Simulation summary

The (10$\bar{1}$1) surface plane of La$_6$Al$_7$ intermetallic (R$\bar{3}$m, #166) (5.0-Å-thick slab) was studied in HSE06, where its theoretical band-gap energy equals 0.00 eV.
The (110) surface plane of CaYPt$_2$ intermetallic (Fm$\bar{3}$m, #225) (12.1-Å-thick slab) was studied in optB88-vdW, where its theoretical band-gap energy equals 0.00 eV.
Within PBEsol, Y5Ta2O12 (C2/m) is found to have a theoretical band-gap energy of 0.00 eV.
In$_3$Ga$_2$As$_4$Sb (Cm, #8) was studied in HSE06, where its theoretical band-gap energy equals 0.48 eV.
the tantalum titanium tin sulfide TaTi$_2$SnS$_8$ (P2/m, #10) was studied in r²SCAN+D3(BJ), where its theoretical band-gap energy equals 0.00 eV.
SrO2 (Immm) was studied in r²SCAN, where its theoretical band-gap energy equals 2.70 eV.
Within HISS, the (100) surface plane of gallium aluminum oxide Ga$_2$Al$_3$O$_8$ (C2/m, #12) (13.5-Å-thick slab) is found to have a theoretical band-gap energy of 0.00 eV.
The (110) surface plane of TaPd$_5$Zn$_4$ intermetallic (P4/mmm, #123) (6.0-Å-thick slab) was studied in PBEsol, where its theoretical band-gap energy equals 0.00 eV.
A film with its surfaces parallel to the (100) planes of lanthanum scandium germanide La$_2$ScGe$_2$ (about 8 Å thick, orientation given in the ordered crystal's axes, with lutetium in place of the outermost lanthanum) was studied in MS0, where its theoretical band-gap energy equals 0.00 eV.
The (100) surface plane of Zr$_6$PdIn intermetallic (I4/mmm, #139) (4.4-Å-thick slab) was studied in HSE06, where its theoretical band-gap energy equals 0.00 eV.
Within PBEsol, the (11$\bar{2}$0) surface plane of titanium rhodium carbide Ti$_2$RhC (R$\bar{3}$m, #166) (8.9-Å-thick slab) is found to have a theoretical band-gap energy of 0.00 eV.
Within PBEsol, the nickel gallium carbide Ni$_3$GaC (R$\bar{3}$m, #166) is found to have a theoretical band-gap energy of 0.00 eV.
a (001)-oriented ordered Mg$_{0.25}$Zn$_{0.75}$O surface (C2/m, #12) (11.1-Å-thick slab) was studied in HSE06, where its theoretical band-gap energy equals 3.30 eV. When Mg0.25Zn0.75O (alloy, P63mc) is measured, the band gap is 3.83 eV (film, optical absorption).
The (10$\bar{1}$0) surface plane of YGa$_3$Al$_2$ intermetallic (P$\bar{3}$m1, #164) (3.9-Å-thick slab) was studied in HSE12, where its theoretical band-gap energy equals 0.00 eV.
ordered Sr$_{0.5}$Ca$_{0.5}$O (I4$_1$/amd, #141) was studied in HSE06, where its theoretical band-gap energy equals 5.00 eV.
Within HSE06, the (101) surface plane of Ta$_4$RhCo intermetallic (P4/mcc, #124) (3.9-Å-thick slab) is found to have a theoretical band-gap energy of 0.00 eV.